Task: estimate the HSE06@PBE result for CdPbF4 in P4/mmm (under uniaxial strain of +3% in the [110] direction).
Answer: calculated minimum direct band gap 5.016 eV

Q: What does PW91 give for ordered CaS0.5Se0.5 in P-6m2?
A: The calculated minimum direct band gap is 2.874 eV.

Q: What does LDA give for alpha-cristobalite GeO2 in P41212?
A: The calculated minimum direct band gap is 3.634 eV.
Experimentally, GeO2 (rutile, P42/mnm) has a band gap of 4.68 eV (10 K, optical absorption).

Q: What does PBE give for Sn3HfO8 in P2/m (in the HfTi3O8 lattice)?
A: The calculated minimum direct band gap is 2.894 eV.

Q: What does PBEsol give for Al3InZn2O8 in R-3m (+2.4% [1-100]/[0001] shear strain)?
A: The calculated minimum direct band gap is 2.874 eV.

Task: estimate the HSE06@PBE result for Zr2N2O in I4/mmm.
Answer: calculated minimum direct band gap 3.297 eV

Q: What does LDA (VWN) give for ordered Bi2S1.5Te1.5 in R3m?
A: The calculated minimum direct band gap is 0.275 eV.
Experiment gives Bi2S1.5Te1.5 (alloy, R-3m) a band gap of 0.2 eV (ARPES at 10-80 K).

Task: estimate the HSE06@PBE result for ordered Hf0.75Zr0.25O2 in P1 (+3% [010]/[001] shear strain).
Answer: calculated minimum direct band gap 5.890 eV

Task: estimate the GW (G₀W₀@PBEsol) result for HfCaO2S in P4/mmm (external pressure of 3 GPa).
Answer: calculated minimum direct band gap 4.282 eV

Task: estimate the HSE06@PBE result for AlBNAs in P-6m2 ((0001)-plane biaxial strain: +1%, cell clamped out of plane).
Answer: calculated minimum direct band gap 1.347 eV

Q: What does LDA give for AlBN2 in P-4m2 (-2.4% biaxial strain in the (001) plane)?
A: The calculated minimum direct band gap is 3.192 eV.

Q: What does HSE06+D4 give for InGaO3 in Cm (-2.4% biaxial strain in the (010) plane)?
A: The calculated minimum direct band gap is 3.340 eV.
Experimentally, unstrained InGaO3 (β-Ga2O3 type, C2/m) has a band gap of 3.3 eV (approximate).

Task: estimate the PBE result for Al4P2AsSb in Cm (+1.5% uniaxial strain along [010]).
Answer: calculated minimum direct band gap 0.996 eV

Task: estimate the r2SCAN result for ScH2F in P4/mmm.
Answer: calculated minimum direct band gap 2.675 eV

Task: estimate the GFN1-xTB (tight binding) result for an isolated sheet of WS2 (isotropic in-plane strain of +0.5%).
Answer: calculated minimum direct band gap 2.073 eV

Task: estimate the PBEsol result for Zr3SnO8 in I-42m.
Answer: calculated minimum direct band gap 3.635 eV

Q: What does HSE06 give for O3-NaCoO2 in R-3m?
A: The calculated minimum direct band gap is 4.226 eV.

Q: What does LAK give for CoIn2Ag3O6 in C2/m (in the Na3In2CoO6 lattice)?
A: The calculated minimum direct band gap is 0.756 eV.

Q: What does WC+SOC give for MgSiN2 in R3m?
A: The calculated minimum direct band gap is 1.612 eV.
As measured, MgSiN2 (Pna21) has a smallest direct gap of 6.35 eV (film, optical transmittance).

Task: estimate the GW (G₀W₀@PBE) result for zincblende CdTe in F-43m (under uniaxial strain of +0.5% in the [001] direction).
Answer: calculated minimum direct band gap 1.257 eV
Experimentally, unstrained CdTe (F-43m) has a band gap of 1.47 eV (direct).

Task: estimate the r2SCAN+rVV10 result for CdGe2I6 in P-3m1.
Answer: calculated minimum direct band gap 2.325 eV

Task: estimate the rev-vdW-DF2 result for MoCl6 in Im-3m.
Answer: calculated minimum direct band gap 1.428 eV

Q: What does r2SCAN+rVV10 give for Mg2SnSiN4 in I-4 (+1.5% biaxial strain in the (100) plane)?
A: The calculated minimum direct band gap is 2.599 eV.

Q: What does PBEsol+D3 give for ordered Ge0.25Si0.75O2 in C2?
A: The calculated minimum direct band gap is 4.643 eV.

Q: What does PBE give for MgCd2Te3 in P3m1?
A: The calculated minimum direct band gap is 0.976 eV.

Task: estimate the PBE result for Ga3In2P2As3 in Cm (under biaxial strain of +0.5% in the (010) plane).
Answer: calculated minimum direct band gap 0.508 eV

Task: estimate the GW (G₀W₀@PBE) result for HfSSe in P3m1.
Answer: calculated minimum direct band gap 2.403 eV

Task: estimate the HSE06@PBE result for ordered Cd0.5Zn0.5S in P-6m2 (initialized in the P-6m2 phase).
Answer: calculated minimum direct band gap 1.853 eV

Q: What does PBE give for a sheet of MoSSe?
A: The calculated minimum direct band gap is 1.556 eV.

Q: What does r2SCAN give for MgGaAlO4 in R3m?
A: The calculated minimum direct band gap is 3.680 eV.

Q: What does PBE give for AlLaSc2O6 in R3 (external pressure of 6 GPa)?
A: The calculated minimum direct band gap is 4.356 eV.

Task: estimate the r2SCAN+rVV10 result for ordered AlSe0.5S0.5 in P-6m2 (in the Ga2SeS lattice).
Answer: calculated minimum direct band gap 2.630 eV